Computed values

## HfTiO4 in Pc, (010) surface, 5.0 Å film
PBE results
theoretical minimum direct band gap: 3.386 eV

## ordered Ca5Zn0.5Cd0.5O6 in #12
HSE06@PBE results
theoretical energy gap: 4.75 eV

## TiTaSi4 in P2/c
PBEsol results
unit cell dimension a: 4.759 Å
b-axis length: 8.564 Å
cell length c: 4.761 Å
ρ: 6.723 g/cc
avg. NN distance rNN: 2.522 Å
conventional-cell β: 119.7 deg

## PtSnS4 in #12, 2D slab, 1-layer
PBE+D3(BJ) results
avg. NN distance rNN: 2.428 Å
vertical distance between the top and bottom atoms: 2.827 Å
unit cell dimension a: 3.603 Å
b-axis length: 6.224 Å

## Co6MgGe6 in #191
PET-OMat-S (machine-learned potential) results
average volume per atom: 13.2 Å^3/atom
expt.: volume 13.27 Å³/atom (diffraction)

## rock-salt InN in Fm-3m
PBE results
remark: doubtful
DOS within ~0.4 eV of EF: 0.039 states/eV per atom

## 2H-ScCuO2 in P63/mmc, (11-20) surface, 4.8 Å film
PBE results
electron affinity (EA): 2.12 eV

## monoclinic HfO2 in P21/c, (010) surface, 5.2 Å film
HSE06@PBE results
theoretical minimum direct band gap: 3.428 eV
expt.: bulk HfO2 (monoclinic, P21/c): smallest direct gap 5.61 eV (powder, 300 K, diffuse reflectance)

## aluminum monoselenide in #12, 2D slab, 2-layer
LDA results
ionization potential: 5.17 eV

## InScYN3 in #156, (11-20) surface, d_slab = 5.0 Å
r2SCAN results
ionization potential: 3.60 eV

## ordered Sc0.75In0.25N in #139
PBEsol results
average volume per atom: 11.5 Å^3/atom

## B3 zinc(II) oxide
WC results
average volume per atom: 11.8 Å^3/atom
expt.: ZnO (P63mc): volume 11.80 Å³/atom (diffraction)

## Sc2YN3 in #123
vdW-DF-C09 results
theoretical gap between the highest occupied and lowest unoccupied levels: 0.000 eV

## ordered Sn0.25Ge0.125Si0.625 in #6
GW (G0W0 from PBE) results
theoretical energy gap: 0.76 eV

## Al2Ga2N3P in #156, (11-20) surface, d_slab = 6.6 Å
PBE results
electron affinity (EA): 3.79 eV

## Al2CoPtRu2 in #99, (110) surface, d_slab = 8.2 Å
PBEsol results
remark: doubtful: it includes the strain energy of another functional's geometry
surface formation energy: 2.31 J/m2

## IrCuAl4 in I422, (100) surface, 6.0 Å film
PBEsol results
avg. NN distance rNN: 2.460 Å
slab thickness between the outermost nuclei: 4.969 Å
minimum distance between any two atoms: 2.438 Å

## platinum(IV) sulfide in #164
r2SCAN results
remark: doubtful: so small a gap may close between the k-points
theoretical energy gap: 0.07 eV
expt.: band gap 0.95 eV

## ordered InAs0.4Sb0.6 in #119, (100) surface, d_slab = 4.6 Å
PBE results
ionization potential: 4.81 eV

## CdPbTe2 in #166, Fe_Pb defect, 1/7 substitution
r2SCAN results
DOS within ~0.4 eV of EF: 0.188 states/eV per atom
spin polarization ratio near the Fermi energy: -45.58 %
total spin magnetic moment of the cell: 3.997 μ_B
largest atomic spin magnetic moment: 3.377 μ_B

## Bi3Co4Zr4Sb in #215
PET-OMat-S (machine-learned potential) results
formation energy: -0.50 eV per atom

## W5Ti in #65, (010) surface, d_slab = 20.2 Å
PBEsol results
workfunction: 4.97 eV

## Cu3InO2 in #166, Zn_In defect, 1/4 substitution
SevenNet-0 (machine-learned potential) results
ΔE_sub: 0.14 eV

## Mn2P2As3Cl3 in #157
PBEsol results
DOS within ~0.2 eV of EF: 0.170 states/eV per atom
spin polarization ratio near the Fermi energy: -5.02 %
largest atomic spin magnetic moment: 3.877 μ_B